According to r²SCAN, C14 Laves phase TaFe₂ has a largest atomic moment of 2.54 μB, a magnetisation of 1.24 T, a size of the spin polarisation at Fermi level of 35 % and a lead of parallel spins over the best other order of 43 meV per magnetic atom.
At the Boltzmann equation in r2SCAN level, magnesium hafnate (MgHfO₃) (R3c, rhombohedral) shows a share of the lattice thermal conductivity that is tunnelling between modes at 300 K by the Boltzmann equation in r2SCAN of 2.29 %, a ratio of the best direction's lattice thermal conductivity to the worst's at 300 K by the Boltzmann equation in r2SCAN of 1.19, a lattice thermal conductivity in its worst direction at 300 K by the Boltzmann equation in r2SCAN of 11.36 W/(m K), a mean width of the phonons, as a share of their frequency, at 300 K by the Boltzmann equation in r2SCAN of 1.33 % and a mean lattice thermal conductivity in r2SCAN at 300 K of 12.08 W/(m K).
According to r2SCAN+rVV10, hcp zinc (P6₃/mmc, hexagonal) has a calculated band gap of 0.00 eV. Measurements on Zn (P63/mmc) find a band gap of 0 eV (a metal, no gap).
According to r²SCAN, AlTa₇N₈ (Fm3̄m, cubic) has a volume of 10.4 Å³ per atom.
At the r²SCAN level, Hf₆ON₂ (P3̄1m, trigonal) shows a resistivity at 300 K of 109.3 μΩ cm.
At the r²SCAN level, the (001) face of TiGaAl₂ (I4/mmm, tetragonal) shows a surface energy of 1.76 J/m².
According to r2SCAN+rVV10, the (010) face of TaSbO₅ (C2/c, monoclinic) has a surface energy of 1.20 J/m².
At the r²SCAN level, the (110) face of L21 Cu₂TiAl shows a work function of 4.63 eV.
According to r²SCAN, BaCu2GeS4 (P3121) has a lattice thermal conductivity along a at 300 K by the Boltzmann equation in r2SCAN of 1.84 W/(m K), a lattice thermal conductivity along b at 300 K by the Boltzmann equation in r2SCAN of 1.84 W/(m K), a lattice thermal conductivity along c at 300 K by the Boltzmann equation in r2SCAN of 1.71 W/(m K), a free path beyond which half of the heat is carried at 300 K by the Boltzmann equation in r2SCAN of 58.0 nm, a mean lattice thermal conductivity with one isotope of each element at 300 K by the Boltzmann equation in r2SCAN of 1.80 W/(m K) and a share of the heat-carrying phonons' scattering that is by four-phonon collisions at 300 K by the Boltzmann equation in r2SCAN of 8.0 %.
According to Boltzmann equation in r2SCAN, Mg₃IrO₆ (R3̄, rhombohedral) (remark: without scattering by spins) has a ratio of the best direction's lattice thermal conductivity to the worst's at 300 K by the Boltzmann equation in r2SCAN of 1.09, a lattice thermal conductivity in its worst direction at 300 K by the Boltzmann equation in r2SCAN of 5.12 W/(m K) and a mean lattice thermal conductivity in r2SCAN at 300 K of 5.43 W/(m K).
According to LDA, CoOsS4 (P21/c) has a reflectance at 58.4 nm by TDDFT of 33.2 %, a reflectance at 30.4 nm by TDDFT of 0.71 %, a depth of absorption at 58.4 nm by TDDFT of 7.1 nm and a depth of absorption at 30.4 nm by TDDFT of 42.2 nm.
According to revTPSS, Nb₄NiBi₂ (I4/mcm, tetragonal) has an energy of formation of -0.10 eV per atom.